DFT results

| Formula | Method | Remark | top zone-centre optical mode [cm^-1] | measured |
|---|---|---|---|---|
| orthorhombic K₃SbS₄ | BEEF-vdW | without LO-TO splitting | 358 | highest zone-centre phonon 390 cm⁻¹ (powder, Raman) |